{"compound": "magnesium zirconium oxide Mg2ZrO4", "space_group": "C2/m", "system": "neutral oxygen monovacancy (next to 2 Mg and 2 Zr), 42-atom cell, from the pure elements", "method": "r2SCAN", "formation energy [eV]": 6.8}
{"compound": "Ca2HgBr6", "space_group": "C2/m", "system": "sheet, 4 layers", "method": "HSE06+D3(BJ)", "electron effective mass [m_e]": 0.45}
{"compound": "MgGa3", "space_group": "I4/mmm", "method": "optB88-vdW", "density of states within about 0.4 eV of the Fermi level [states/eV per atom]": 0.344}
{"compound": "AlB2P3", "space_group": "P63mc", "system": "germanium substituting for boron (site 2 of 2), 1 in 16", "method": "PET-MAD-S 1.6 (machine-learned potential)", "substitution energy [eV]": 0.9}
{"compound": "MnRhCoZn", "space_group": "F-43m", "method": "HSE06", "magnetic moment [μB/atom]": 1.5}
{"compound": "Ca2Ir2GeSi", "space_group": "P4mm", "system": "neutral Ir-on-Ge antisite, 24-atom cell, from the pure elements", "method": "HSE06", "remark": "doubtful: it includes the strain energy of another functional's geometry", "formation energy [eV]": 1.8}
{"compound": "CrPd5Au6", "space_group": "Immm", "method": "PBEsol", "remark": "not the ground state", "longitudinal speed of sound in a polycrystal [km/s]": 3.980, "transverse speed of sound in a polycrystal [km/s]": 1.760, "elastic Debye temperature [K]": 236.3}
{"compound": "SnSSe", "space_group": "Pccm", "method": "HSE06+D3(BJ)", "calculated band gap [eV]": 2.6, "measured": "SnSSe (alloy, P-3m1): band gap = 1.59 eV (nanostructure, diffuse reflectance)"}
{"compound": "Sr2Sb2Te(101) slab", "space_group": "I4/mmm", "system": "8.3 Å film", "method": "HISS", "calculated smallest direct gap [eV]": 0.749}
{"compound": "SnGeO4(001) slab", "space_group": "Pmmm", "system": "9.8 Å film", "method": "r2SCAN", "surface energy [J/m2]": 1.2}
{"compound": "magnesium cadmium zinc oxide Mg4CdZn3O8", "space_group": "P3m1", "system": "neutral zinc-on-magnesium antisite (site 4 of 4), 48-atom cell", "method": "HSE06", "calculated widest gap near the Fermi level [eV]": 2.255, "calculated gap between filled and empty levels [eV]": 2.255}
{"compound": "β-Be3N2(10-10) slab", "system": "7.4 Å film", "method": "SCAN+rVV10", "remark": "doubtful: it includes the strain energy of another functional's geometry", "surface energy [J/m2]": 2.0}
{"compound": "WAl5 intermetallic", "space_group": "P6322", "system": "magnesium substituting for tungsten, 1 in 8", "method": "HSE06", "density of states within about 0.4 eV of the Fermi level [states/eV per atom]": 0.213}
{"compound": "Mg3CdTa4Cu16 intermetallic", "space_group": "P-43m", "method": "r2SCAN", "density of states within about 0.4 eV of the Fermi level [states/eV per atom]": 0.623, "energy of mixing from MgTaCu4 and CdTaCu4 in the F-43m structure [meV/atom]": -2.710}
{"compound": "InAlAsSb", "space_group": "R3m", "method": "WC", "calculated gap between filled and empty levels [eV]": 0.000}
{"compound": "scandium indium gallium nitride Sc2InGaN4", "space_group": "Pmmm", "system": "neutral lithium interstitial defect, 32-atom cell", "method": "LDA", "calculated gap between filled and empty levels [eV]": 0.000}
{"compound": "gallium aluminum antimonide Ga7AlSb8", "space_group": "Pmm2", "method": "r2SCAN", "lattice constant a [Å]": 4.345, "lattice constant b [Å]": 8.691, "lattice constant c [Å]": 12.25}
{"compound": "Ni9Ga3BC2", "space_group": "P-3m1", "method": "r2SCAN+rVV10", "remark": "doubtful: it includes the strain energy of another functional's geometry", "energy of mixing from Ni3GaC and Ni3GaB in the Pm-3m structure [meV/atom]": 0.161}
{"compound": "CdCo2F6", "space_group": "P-31m", "method": "MACE-MPA-0 (machine-learned potential)", "volume [Å³/atom]": 14}
{"compound": "vanadium tantalum niobium carbide VTa2NbC4", "space_group": "R-3m", "system": "(11-20) surface, 6.2 Å film", "method": "HSE06", "density of states within about 0.2 eV of the Fermi level [states/eV per atom]": 0.334}
{"compound": "Sr2Ir3AgSn4 intermetallic", "space_group": "P-4m2", "system": "neutral iridium-on-tin antisite (site 2 of 3), 30-atom cell", "method": "mBEEF", "density of states within about 0.4 eV of the Fermi level [states/eV per atom]": 0.643}
{"compound": "BaAg2Bi2 intermetallic", "space_group": "P4/nmm", "method": "HSE12s", "density of states within about 0.2 eV of the Fermi level [states/eV per atom]": 0.284}
{"compound": "Sc4P3S", "space_group": "Cmmm", "method": "r2SCAN", "density [g/cm³]": 3.416, "mean distance to the nearest neighbour [Å]": 2.632, "lattice constant a [Å]": 7.491, "lattice constant b [Å]": 10.58, "lattice constant c [Å]": 3.740, "mean distance from P to its 6 nearest neighbours [Å]": 2.637}
{"compound": "Cs3H2F(100) slab", "space_group": "I4/mmm", "system": "4.3 Å film", "method": "r2SCAN", "surface energy [J/m2]": 0.2}